Computed values

Hf3W3Bi2 [R32] was studied in PET-OMAD-S (machine-learned potential), where its volume equals 19.1 Å³ per atom.
Within DFT (r2SCAN), the (0 1 0) surface plane of Ta2MoCN2 [Amm2] (slab thickness = 9.1 Å) is found to have a density of states within about 0.2 eV of the Fermi level of 0.510 states/eV per atom.
InAgTe2 [P-421m] was studied in PET-OMat-S (machine-learned potential), where its volume equals 29.9 Å³ per atom. As measured, InAgTe2 (I-42d) has a volume of 33.02 Å³/atom (diffraction).
RuNiAl2 [P4/mmm] was studied in DFT (PBEsol), where its volume equals 12.5 Å³ per atom.
Within DFT (PBEsol), the (0 1 0) surface plane of Ag3In2BiO6 [C2/m] (slab thickness = 5.1 Å) is found to have an electron affinity of 3.76 eV.
Within DFT (PBE), the (001) surface of CuS2 [Pa-3] (11.5 Å film) is found to have a work function of 5.01 eV.
Pb4HfZrTi2O12 [I4mm] was studied in SevenNet-l3i5 (machine-learned potential), where its bulk modulus equals 90 GPa.
Within DFT (PBEsol), the (10-11) surface plane of lithium zirconium nitride [P-3m1] (slab thickness = 7.5 Å) is found to have a calculated band gap of 0.97 eV.
The (110) surface of Pt2Mo-type MoNi2 [Immm] (4.2 Å film) was studied in DFT (PBEsol), where its calculated band gap equals 0.00 eV.
BiSbTe3 [R3m] was studied in PBE+D3(BJ), where its volume equals 32.5 Å³ per atom.
InGa2Al3As6 [Cm] was studied in MACE-MPA-0+D3(BJ) (machine-learned potential), where its volume equals 23.7 Å³ per atom.
Within DFT (PBEsol), a neutral vacant Cu site in Al2Cu [P-3m1] (periodic cell with 27 atoms) is found to have a density of states within about 0.4 eV of the Fermi level of 0.288 states/eV per atom.
The (111) surface of delta-TiH2 [Fm-3m] (23.0 Å film) was studied in DFT (r2SCAN) (remark: doubtful: it includes the strain energy of another functional's geometry), where its surface energy equals 1.36 J/m².
TiCrO4 [Cmmm] was studied in DFT (PBE), where its energy of formation equals -2.44 eV per atom.
rock salt lead(II) selenide [Fm-3m] was studied in DFT (PBE), where its longitudinal speed of sound in a polycrystal equals 3.220 km/s, its transverse speed of sound in a polycrystal equals 1.833 km/s and its elastic Debye temperature equals 195.0 K. Measurements on it find a longitudinal speed of sound of 3200 m/s, or 3.2 km/s (300 K, ultrasonic pulse-echo), a transverse speed of sound of 1760 m/s (NaCl type) and a Debye temperature of 141 K (rock-salt).
The (0 1 0) surface plane of iron diantimonide [Pnnm] (slab thickness = 13.0 Å) was studied in MACE-MPA-0 (machine-learned potential), where its surface energy equals 0.88 J/m².
Within DFT (r2SCAN), Sc2Al3Ga [R-3m] is found to have a volume of 17.7 Å³ per atom.
Within PW91, the (001) surface of MgCuO2 [I41/amd] (4.5 Å film) is found to have a work function of 4.66 eV.
Within PET-OMAD-S (machine-learned potential), AgAl [P-6m2] is found to have a volume of 16.1 Å³ per atom. Measurements on AgAl (R-3m) find a volume of 17.18 Å³/atom (diffraction).
Within DFT (PBEsol), GaAlNP [Pmm2] is found to have a shear modulus (Hill average) of 64.30 GPa, a Young's modulus (Hill average) of 164.0 GPa, a Poisson's ratio (Hill average) of 0.275 and a Vickers hardness (empirical estimate) of 9.710 GPa.
GaAlN2 [P3m1] was studied in HSE06@PBE, where its calculated smallest direct gap equals 4.287 eV.
Within DFT (PBEsol), a neutral vacant Zr site in ZrMo2 Laves phase (periodic cell with 24 atoms) is found to have a density of states within about 0.4 eV of the Fermi level of 0.847 states/eV per atom.
Within PET-OMat-S (machine-learned potential), a B-for-Si substitution in silicon dioxide [I-4] (1 in every 12 substituted) is found to have a substitution energy of 3.46 eV.
The (0 1 0) surface plane of Y2Sc3N5 [Immm] (slab thickness = 4.7 Å) was studied in DFT (PBE), where its ionization potential equals 3.09 eV.